Computed values

crystal  space group  case  lab value  theory  remark  result
La₆BiS₁₂  R3̄  -  -  r²SCAN  -  ρ_calc 4.498 g/cc; mean nearest-neighbour distance 2.770 Å; a-axis length 12.25 Å; c 12.17 Å; average distance from the S site to the atoms in its nearest-neighbour shell 2.809 Å
FeNi₂Te₄  C2/m  at p = 10 GPa  -  r²SCAN  -  cell volume per atom 18.2 A^3/atom
Ca₂CdO₃  Immm  -  -  GGA-PBEsol  -  conduction-band effective mass 0.34 m_0
CaNiPb  P4/nmm  -  -  WC  -  bulk modulus 64 GPa
Zn2Hg2Se2STe  Pm  -  -  r²SCAN  -  ρ_calc 6.669 g/cc; mean nearest-neighbour distance 2.490 Å; a-axis length 6.917 Å; b lattice parameter 4.183 Å; c 7.312 Å; cell angle beta (conventional cell) 90.56 degrees
In₂GaBSb₄  Pmm2  -  -  r2SCAN+SOC  -  E_f 0.04 eV per atom
WMoCSi  Pmm2  -  -  MS0  -  cell volume per atom 12.8 A^3/atom
Fe₅Ni  P4/mmm  [001] axis strained uniaxially by -1.5%  -  DFT-LDA  not the ground state  density of states N(E) averaged over approximately E_F ± 0.2 eV 0.972 states/eV per atom; spin polarisation in the vicinity of the Fermi level -24.00 %; largest local spin magnetic moment μ_spin 2.476 Bohr magnetons
AgGa₂SbSe₂  I4̄m2  -  -  GGA-PBEsol  -  bulk modulus 56 GPa
Ba₃La  Cmmm  -  -  GGA-PBEsol  doubtful: it relaxed to a cell whose proportions differ from the given one's by over 8%; without LO-TO splitting  highest optical phonon frequency at Γ 96 cm⁻¹
MgTi₅  P6̄m2  at p = 15 GPa  -  HSE03  -  frequency of the lowest Γ-point optical mode (negative values denote imaginary frequencies) 52.34 cm⁻¹
Hg₂SbI₂  P1̄  -  -  r2SCAN+D3(BJ)-ATM  -  cell volume per atom 36.5 A^3/atom
GeSb₂Se₂Te₂  R3̄m  biaxially strained by -2% in the (101̄0) plane  -  HSE  -  cell volume per atom 26.3 A^3/atom
Ni₃In₂Te₂  R3̄m  -  -  GGA-PBEsol  -  cell volume per atom 18.5 A^3/atom
CsRbMg₃SiAs₄  P2  -  -  r2SCAN+rVV10  doubtful: it includes the strain energy of another functional's geometry  E_f -0.71 eV per atom
KTaO3  Pm-3m  -  smallest direct gap 4.35 eV (single crystal, spectroscopic ellipsometry)  DFT-LDA  -  theoretical lowest direct band-gap energy E_dir 2.733 eV
Au3SF2  Immm  -  -  rVV10  without LO-TO splitting  highest optical phonon frequency at Γ 291 cm⁻¹
Cu2InScO4  C2/m  -  -  r²SCAN  -  bulk modulus 143 GPa
MgPb₄Te₂S₂Se  C2/m  -  -  GGA-PBEsol  -  transverse wave speed c_T in a polycrystalline solid 1.786 km/s; Debye temperature from elastic constants 196.4 K
CdBiO₂Cl  P2₁/m  -  -  PBE0  -  theoretical electronic band gap 4.83 eV
Tl₃In₂Cl₂Br₃  Cm  +2.4% (001) biaxial strain, out-of-plane dimension fixed  -  r²SCAN  -  E_strain 5.482 meV atom⁻¹; mean in-plane stress σ_∥ (positive = tensile) 0.972 GPa
ZrAuCu₄  F4̄3m  biaxially strained by +0.8% in the (111) plane  -  GGA-PBEsol  without LO-TO splitting  highest optical phonon frequency at Γ 331 cm⁻¹
NbNi  P4/nmm  -  -  PET-OMat-S (machine-learned potential)  -  elastic constant C44 67.59 GPa; ν_H 0.384
MgScIrCu  F4̄3m  -  -  MACE-MPA-0 (machine-learned potential)  -  longitudinal acoustic velocity (polycrystalline average) 4.398 km/s; transverse wave speed c_T in a polycrystalline solid 2.062 km/s; Debye temperature from elastic constants 273.8 K
Pt₃Ni₂Au  P4/mmm  -  -  GGA-PBEsol  -  cell volume per atom 13.9 A^3/atom
MgBeGe₂P₄  I4̄  -  -  PBEsol+D3(BJ)  -  conduction-band effective mass 0.24 m_0
CsNaHgS2  I-4m2  -  -  HSE  without LO-TO splitting  highest optical phonon frequency at Γ 276 cm⁻¹
Fe₂Al₃  P3̄m1  fixed Fe₂Ga₃ cell  -  r²SCAN  -  frequency of the lowest Γ-point optical mode (negative values denote imaginary frequencies) 92.94 cm⁻¹
SrCaAuAg  F-43m  -  -  MS0  -  density of states N(E) averaged over approximately E_F ± 0.2 eV 0.709 states/eV per atom; mean Fermi velocity ⟨v_F⟩ 6.274 10⁵ m/s
CdZr₂Al  P4/mmm  -  -  PET-OMAD-S (machine-learned potential)  -  G_Hill 48.71 GPa; Young's modulus E in the Hill approximation 125.0 GPa; elastic constant C11 139.3 GPa; elastic constant C12 78.60 GPa; elastic constant C13 71.25 GPa; elastic constant C33 144.8 GPa
SrN₂  I4/mmm  -  -  r²SCAN  -  in-plane ρ_0 × λ (⊥ c) 15.08 10⁻¹⁶ Ω m²; ρλ along the c-axis 7.248 10⁻¹⁶ Ω m²
Ti₂NiPtGe₂  P4̄m2  -  -  PET-OMAD-S (machine-learned potential)  -  cell volume per atom 16.0 A^3/atom